DFT results

rock salt mercury(II) selenide | rSCAN | DOS within ~0.2 eV of EF 0.485 states/eV per atom | Fermi-surface average of vF 5.912 10⁵ m/s
Ti2Rh [I4/mmm], -1.5% uniaxial strain along [001] | r²SCAN | DOS within ~0.2 eV of EF 0.435 states/eV per atom | Fermi-surface average of vF 4.309 10⁵ m/s | strain-induced change in total energy 1.898 meV/atom | axial stress under uniaxial loading (tensile positive) -2.802 GPa
TaWCo6 [I4mm] | PBEsol+SOC | DOS within ~0.2 eV of EF 1.115 states/eV per atom
TiMoNiSi3 [Amm2] | r²SCAN | DOS within ~0.2 eV of EF 0.648 states/eV per atom
D019 Fe3Ga, spins parallel | HSE | DOS within ~0.2 eV of EF 0.367 states/eV per atom | spin polarization around the Fermi energy -42.70 % | maximum site-projected spin moment 2.853 μB; vs experiment: Fe3Ga (Fm-3m): ordered moment = 2.5 μB (for Fe)
Ta3NbO5 [Cm] | vdW-DF-cx | DOS within ~0.2 eV of EF 0.321 states/eV per atom
YPdGa [P-62m] | WC (remark: doubtful) | DOS within ~0.2 eV of EF 0.672 states/eV per atom
purple plague (AuAl2) [Fm-3m], -2% biaxial strain in the (111) plane | r²SCAN | DOS within ~0.2 eV of EF 0.285 states/eV per atom | Fermi-surface average of vF 11.01 10⁵ m/s | strain-induced change in total energy 8.560 meV/atom | half-trace of the in-plane stress tensor (compression negative) -4.006 GPa
NbRu5Al4 [P4/mmm], at 5 GPa | HSE | DOS within ~0.2 eV of EF 0.329 states/eV per atom
HfIr5Al4 [P4/mmm] | mBEEF | DOS within ~0.2 eV of EF 0.194 states/eV per atom
Zr4FeNiSb2 [Pm] | DFT-LDA | DOS within ~0.2 eV of EF 0.818 states/eV per atom
CaLaSe2 [P4/mmm], +0.75% biaxial strain in the (001) plane | GGA-PBEsol | DOS within ~0.2 eV of EF 0.351 states/eV per atom | Fermi-surface average of vF 6.898 10⁵ m/s | strain-induced change in total energy 1.398 meV/atom | half-trace of the in-plane stress tensor (compression negative) 1.251 GPa
Ba2SrIrS6 [Fm-3m] | GAM (remark: doubtful: a missing or small moment may come from starting with too little spin, or none) | DOS within ~0.2 eV of EF 1.490 states/eV per atom
2H-NbSe2 [P63/mmc] | HISS | DOS within ~0.2 eV of EF 0.748 states/eV per atom
Sr2Cu3O5 [Immm] | GGA-PBEsol | DOS within ~0.2 eV of EF 0.496 states/eV per atom
VFe [P4/nmm] | GGA-PBEsol | DOS within ~0.2 eV of EF 0.643 states/eV per atom | Fermi-surface average of vF 3.318 10⁵ m/s | spin polarization around the Fermi energy 6.06 % | maximum site-projected spin moment 1.861 μB; vs experiment: VFe (Pm-3m): ordered moment = 0.9 μB (for Fe, ordered alloy, sublattice average, slight atomic disorder, neutron diffraction)
Pb2Hg3SeTe4 [I4mm] | r²SCAN | DOS within ~0.2 eV of EF 0.362 states/eV per atom
ZrNbMn4 [F-43m], spins up-up-down-down | r²SCAN | DOS within ~0.2 eV of EF 1.163 states/eV per atom | maximum site-projected spin moment 2.978 μB
TaTi5C2 [Pm] | GGA-PBEsol | DOS within ~0.2 eV of EF 0.810 states/eV per atom
NiSi [Pmmn], +3.6% shear strain between [100] and [001] | DFT-LDA | DOS within ~0.2 eV of EF 0.282 states/eV per atom | Fermi-surface average of vF 5.879 10⁵ m/s
RuRe3 [P21/m] | vdW-DF-cx | DOS within ~0.2 eV of EF 0.887 states/eV per atom
Rb2AgF5 [P4/mmm] | r²SCAN | DOS within ~0.2 eV of EF 0.651 states/eV per atom
Mg4Sn3 [Immm] | TASK | DOS within ~0.2 eV of EF 0.320 states/eV per atom
Nb3B4 [Immm] | MS0 | DOS within ~0.2 eV of EF 0.289 states/eV per atom